Q: What does r²SCAN+rVV10 give for K2NaReH6 in Fm-3m?
A: The largest atom-resolved magnetic moment is 0.70 Bohr magnetons, the volume magnetization μ0M is 0.00 T and the energy change from FM to the most stable non-FM ordering is -152 meV per magnetic atom.

Q: What does DFT (r2SCAN) give for orthorhombic dibarium ferrite in Imma?
A: The largest atom-resolved magnetic moment is 3.82 Bohr magnetons, the volume magnetization μ0M is 0.00 T and the energy change from FM to the most stable non-FM ordering is -356 meV per magnetic atom.
When BaFeO2.5 (monoclinic vacancy-ordered perovskite, P21/c) is measured, the ordered moment is 3.8 μB (for Fe, 300 K, neutron powder diffraction).

Q: What does DFT (PBE) give for cubic Gd₄Ni₃ in I4̄3d?
A: The largest atom-resolved magnetic moment is 6.93 Bohr magnetons, the volume magnetization μ0M is 0.00 T, the modulus of the electron spin polarization P(EF) is 0.0 % and the energy change from FM to the most stable non-FM ordering is -16 meV per magnetic atom.

Q: What does DFT (r2SCAN) give for Cs2Np2O7 in C2/m?
A: The largest atom-resolved magnetic moment is 0.85 Bohr magnetons, the volume magnetization μ0M is 0.00 T and the energy change from FM to the most stable non-FM ordering is -7 meV per magnetic atom.